Calculated properties

With PBEsol, we obtain for tetragonal AuAg₉InSn in P4mm, No. 99 a ΔH_f of -0.04 eV/atom.
Calculations on La2NiSiO6 in P4/mmm with PBE (remark: not the ground state) yield a magnetic moment per atom of 0.05 Bohr magnetons per atom.
Calculations on CsLiBi2O6 in R3 with r2SCAN yield a calculated band gap E_g of 0.00 eV.
With r2SCAN+D3(BJ), we obtain for rhombohedral MgZnNBr in R3m, No. 160 (under 1.5 GPa) a CBM effective mass of 0.19 m0.
Calculations on HfSi in Cmmm with PBEsol yield a V/N of 16.9 Å³/atom. Experiment gives HfSi (Pnma) a volume of 16.97 Å³/atom (diffraction).
With PBE, we obtain for HgMoNSb in P3m1 a DOS near E_F (about ±0.2 eV) of 0.505 states/eV per atom and a mean Fermi velocity ⟨v_F⟩ of 4.507 10⁵ m/s.
Calculations on GaB3SbAs3 in Ima2 with PBE+D3(BJ) (remark: doubtful: it includes the strain energy of another functional's geometry) yield an energy relative to the R3m ordering of 11.03 meV per atom.
Calculations on trigonal InAlN₂ in P3m1, No. 156 with GW (G0W0 from PBE) yield a calculated band gap E_g of 1.38 eV. When Al0.5In0.5N (alloy, wurtzite, P63mc) is measured, the optical gap is 2.56 eV (film, sputtered on sapphire, degenerate n-type 10^20-10^21 cm-3, Burstein-Moss shifted).
With PBE+D3(BJ), we obtain for monoclinic Si₂GeN₄ in P2₁/m, No. 11 a hole effective mass (harmonic mean over directions) of 1.141 m0.
Calculations on VO2 in I41/amd with PBE yield a DOS near E_F (about ±0.2 eV) of 0.668 states/eV per atom, a spin polarization near the Fermi level of 98.86 %, a maximum local spin moment of 0.865 μ_B and a relative energy vs. the I4/mmm polymorph of 48.27 meV per atom.
Calculations on hexagonal WMoS₄ in P6̄m2, No. 187 (under 0.5 GPa) with rev-vdW-DF2 yield a V/N of 17.7 Å³/atom.
With HSE06@PBE, we obtain for a 2D sheet of tin(II) sulfide (SnS) a calculated band gap E_g of 2.24 eV.
Calculations on BaMoS3 in P63/mmc (-0.8% biaxial strain in the (11-20) plane) with PBEsol yield a DOS near E_F (about ±0.2 eV) of 0.430 states/eV per atom, a spin polarization near the Fermi level of 67.81 %, a maximum local spin moment of 1.014 μ_B, an E_strain of 1.215 meV per atom and a mean in-plane stress σ_∥ (positive = tensile) of -0.986 GPa.
With PET-OMAD-S (machine-learned potential), we obtain for tetragonal Pb₄CCl₄ in I4/mmm, No. 139 a V/N of 24.4 Å³/atom.
Calculations on epsilon-Ag₃Sn in Pmmn, No. 59 with PBEsol yield a ΔH_f of -0.05 eV/atom. Measurements on it find a formation enthalpy of -18.76 kJ/mol (298.15 K, solid-state EMF at 327-427 K).
Calculations on NaBH8O7 in P-1 (+2% biaxial strain in the (001) plane) with PBE+D3(BJ) yield a V/N of 8.5 Å³/atom. As measured, unstrained NaBH8O7 (P-1) has a volume of 8.69 Å³/atom (diffraction).